Calculated properties

PBEsol predicts that rock salt CdS [Fm-3m, cubic] has an atomic volume of 19.7 Å³ per atom. Experiment gives CdS (F-43m) a volume of 24.81 Å³/atom (diffraction).

r2SCAN+D3(BJ) gives ordered InSe0.5S0.5 [Pmn21, orthorhombic] an atomic volume of 28.1 Å³ per atom.

SevenNet-0 (machine-learned potential) gives CaRu2O6 [P-31m] an atomic volume of 13.1 Å³ per atom.

r²SCAN gives MgHf5Ni6 [Immm] an atomic volume of 15.6 Å³ per atom.

PET-OMat-S (machine-learned potential) gives Mo3Rh [Pm-3n, cubic] an atomic volume of 15.4 Å³ per atom.

PET-MAD-S 1.6 (machine-learned potential) gives Cu3PtZn [C2/m, monoclinic] an atomic volume of 12.7 Å³ per atom.

PBEsol gives AlB2SbAs2 [Cm] an atomic volume of 17.3 Å³ per atom.

r²SCAN predicts that ordered Ba0.5Sr0.5Al2Ge2 [Cmmm, orthorhombic] (remark: doubtful: it relaxed to a cell whose proportions differ from the given one's by over 8%) has an atomic volume of 23.1 Å³ per atom.

vdW-DF2 gives Y2SiS [I41/amd] an atomic volume of 24.6 Å³ per atom.

PBEsol predicts that W5MoAl2 [P-4m2] has an atomic volume of 15.1 Å³ per atom.

PET-OMat-S (machine-learned potential) gives AsSSc [P4/nmm, tetragonal] an atomic volume of 18.4 Å³ per atom.

PET-OMat-S (machine-learned potential) predicts that Ti4NiGe3 [I4/mcm] has an atomic volume of 15.2 Å³ per atom.

PET-OMAD-S (machine-learned potential) gives ordered TiMo0.5W0.5Ge2Si2 [C222, orthorhombic] an atomic volume of 14.3 Å³ per atom.

PBEsol gives AgPt5 [Pm, monoclinic] an atomic volume of 15.3 Å³ per atom.

SOGGA gives NaCl-type LuS an atomic volume of 18.6 Å³ per atom. In the lab, LuS (Fm-3m) shows a volume of 18.85 Å³/atom (diffraction).

GFN1-xTB (tight binding) gives InAlGa2P3As [Pm] an atomic volume of 23.0 Å³ per atom.

PBEsol predicts that hexagonal GePd2 has an atomic volume of 14.7 Å³ per atom.

r2SCAN+rVV10 predicts that LaO4V [P4/nbm, tetragonal] has an atomic volume of 13.2 Å³ per atom. When LaO4V (P21/c) is measured, the volume is 13.91 Å³/atom (diffraction).

PBEsol+D3 gives Ca4FH7 [P-43m, cubic] an atomic volume of 12.7 Å³ per atom.

PET-OMat-S (machine-learned potential) predicts that Ba2CaRuSe6 [C2/m] has an atomic volume of 28.2 Å³ per atom.

WC gives HfTi4W [Cmmm, orthorhombic] an atomic volume of 17.4 Å³ per atom.

r²SCAN predicts that PtAu [P4/nmm] has an atomic volume of 16.4 Å³ per atom.

r2SCAN+D3(BJ) predicts that Al5In3Se8 [Cm] has an atomic volume of 26.5 Å³ per atom.

r²SCAN gives Al3SnV12 [Fm-3, cubic] an atomic volume of 14.1 Å³ per atom.